Computed values

Hf2Mn3Ir [R-3m] by PBEsol (remark: not the ground state) => DOS within ~0.2 eV of E_F 1.200 states/eV per atom, spin polarization near E_F -1.57 %, maximum spin magnetic moment on a single atom 0.679 Bohr magnetons
Rb2SrIn [P4/mmm] by PBEsol => lowest zone-center optical phonon frequency (negative if imaginary) 33.10 cm^-1
BaAgSi [P63/mmc] by r2SCAN+SOC => cell volume per atom 28 Å³ per atom
AlHCl [I4/mmm], lattice parameters set to InHCl values by r2SCAN => lowest zone-center optical phonon frequency (negative if imaginary) -39.59 cm^-1, average ε_∞ 3.601, isotropically averaged refractive index n(λ → ∞) 1.898, birefringence Δn (n_e − n_o) -0.334
RbSrAs [P4/nmm] by HSE06 => enthalpy of formation -0.9 eV atom⁻¹
SrMg3SnN4 [Cm], +2.25% (001) biaxial strain, out-of-plane dimension fixed by r2SCAN+rVV10 => strain energy E_s 10.54 meV/atom, mean in-plane stress (negative in compression) 5.071 GPa
strontium tungstate [P2/c] by PBEsol (remark: doubtful) => lattice thermal conductivity at room temperature, averaged over x, y and z 1.692 W/m·K, orientation-averaged phonon thermal conductivity at room temperature for isotopically pure material 1.695 W/m·K; vs measured: SrWO4 (I41/a): thermal conductivity = 3 W/(m K) (single crystal, 298 K)
Rb2MoCl4Br2 [I4/mmm] by LDA => enthalpy of formation -1.6 eV atom⁻¹
Hf2RuZn [P4/mmm] by optB88-vdW => computed electronic band gap 0.0 eV
tetragonal perovskite lead titanate, +1.5% uniaxial deformation along [110] by PBEsol => cell volume per atom 13 Å³ per atom; vs measured: unstrained PbTiO3 (P4mm): volume = 12.63 Å³/atom (diffraction)
Hf4GeC2P [P-6m2] by LAK => enthalpy of formation -1.0 eV atom⁻¹
Mg2Ti2Pd [I4/mmm] by HSE06 => lowest zone-center optical phonon frequency (negative if imaginary) 95.84 cm^-1